First-principles data

Calculations on A15 Zr3Au (Pm-3n) (-1.5% biaxial strain in the (111) plane) with DFT (PBEsol) yield a cell volume per atom of 19.9 Å³/atom. Experimentally, unstrained Zr3Au (Pm-3n) has a volume of 20.64 Å³/atom (diffraction).

Calculations on ZrMnGe (No. 189) (spins 120° order) with DFT (PBEsol) yield an average DOS within approximately ±0.2 eV of the Fermi level of 1.078 states/eV per atom, a largest atomic spin magnetic moment of 2.195 Bohr magnetons and an energy difference ΔE with respect to the FM-initialised solution of 58.05 meV per Mn atom.

With MACE-MPA-0 (machine-learned potential), we obtain for CaY3Al8 (R3m) (remark: without LO-TO splitting) a highest phonon wavenumber at q = 0 (without LO–TO splitting) of 305 cm⁻¹.

With DFT (PBEsol), we obtain for Y2FeCoGe4 (P1) an average DOS within approximately ±0.4 eV of the Fermi level of 0.559 states/eV per atom.

Calculations on ordered CuInTe1.5S0.5 (No. 5) with HSE06 hybrid DFT yield an a of 13.57 Å, a lattice parameter b of 6.077 Å, a cell length c of 6.083 Å, a ρ of 5.699 g/cc, a mean nearest-neighbor separation of 2.490 Å and an angle β between the conventional lattice vectors a and c of 116.3 degrees.

Calculations on C4F6 (No. 166) (at 6 GPa) with r²SCAN+D3(BJ) (remark: doubtful) yield a mh* (harmonic average over directions) of 4.754 m_0.

Calculations on TaV3Ir2Co4 (No. 65) with r2SCAN meta-GGA yield a ρ of 12.66 g/cc, a mean nearest-neighbor separation of 2.366 Å, an a of 9.188 Å, a lattice parameter b of 9.353 Å and a cell length c of 5.824 Å.

With DFT (PBEsol), we obtain for Ag4IrPtNi2Al8 (No. 42) a reflectance (589 nm) of 55.97 %, a 589 nm refractive index of 2.973, an extinction coefficient at 589 nm of 3.350, a 193 nm refractive index of 1.368 and an extinction coefficient at 193 nm of 1.886.

With PET-OMat-S (machine-learned potential), we obtain for PuRu (No. 221) (+1.6% uniaxial strain along [110]) a strain energy of 0.814 meV/atom and a uniaxial stress (tension positive) of 0.879 GPa.

Calculations on ZrCo3Ge2Si2 (No. 6) with HSE06 hybrid DFT yield a cell volume per atom of 13.6 Å³/atom.

With SevenNet-l3i5 (machine-learned potential), we obtain for ordered MgGa0.5Al1.5O4 (No. 160) (-2.4% biaxial strain in the (10-10) plane) a strain energy of 12.80 meV/atom and a mean in-plane stress σ∥ (positive = tensile) of -8.833 GPa.

With r2SCAN meta-GGA, we obtain for ordered CdSn0.5Si0.5P2 (No. 82) an electron effective mass m* of 0.14 m_0.

Calculations on MoRhCo (No. 11) with DFT (PBEsol) yield a lowest zone-centre optic mode frequency (negative when imaginary) of 174.1 cm⁻¹.

With r2SCAN meta-GGA, we obtain for La2Ni4InSi3 (P-4m2) (-4.5% uniaxial strain along [100], other dimensions held) an average DOS within approximately ±0.2 eV of the Fermi level of 0.646 states/eV per atom, a strain energy of 22.90 meV/atom and a uniaxial stress (tension positive) of -9.770 GPa.

Calculations on Al4CO4 (No. 36) (+2% biaxial strain in the (001) plane) with HSE06 hybrid DFT yield a theoretical Eg^dir of 5.112 eV and a mean in-plane stress σ∥ (positive = tensile) of 5.047 GPa.

Calculations on MnPtCoAl (No. 216) with DFT (PBEsol) yield an elastic tensor component C12 of 173.1 GPa, an elastic tensor component C44 of 125.4 GPa, a largest atomic spin magnetic moment of 3.386 Bohr magnetons, a ν_VRH of 0.319, an isotropic aggregate VP of 5.402 km s⁻¹ and a S-wave velocity of the polycrystalline material of 2.784 km s⁻¹.

With DFT (PBEsol), we obtain for ZnGa3 (No. 123) (+0.5% uniaxial strain along [110]) an average DOS within approximately ±0.2 eV of the Fermi level of 0.396 states/eV per atom, a mean Fermi speed of 11.92 10⁵ m/s and a uniaxial stress (tension positive) of 0.459 GPa.

Calculations on Ni2RhAl4 (No. 166) (on the lattice of Ir2RhAl4) with DFT-LDA yield an average DOS within approximately ±0.2 eV of the Fermi level of 0.273 states/eV per atom.

Calculations on VRh8 (I4/mmm) (at 6 GPa) with r²SCAN+SOC yield a cell volume per atom of 13.3 Å³/atom.

With DFT (PBEsol), we obtain for SrHfO3 (No. 140) (on the lattice of SrTiO3) a lowest zone-centre optic mode frequency (negative when imaginary) of -121.2 cm⁻¹, a relative permittivity εr (electronic contribution, averaged over directions) of 4.498, a directionally averaged long-wavelength refractive index of 2.121 and a ne − no of 0.053.

Calculations on Hf4N3 (No. 12) (-1% biaxial strain in the (001) plane) with PET-OMAD-S (machine-learned potential) yield a cell volume per atom of 12.8 Å³/atom.

With HSE06 hybrid DFT, we obtain for NaSrSb (No. 194) (-0.5% uniaxial strain along [1-100]) a theoretical band-gap energy of 0.27 eV.

Calculations on AgIn6Sn (No. 123) with MACE-MPA-0 (machine-learned potential) yield a lowest zone-centre optic mode frequency (negative when imaginary) of 13.99 cm⁻¹.

With DFT (PBEsol), we obtain for TaWMo2S8 (P3m1) an average DOS within approximately ±0.4 eV of the Fermi level of 0.180 states/eV per atom.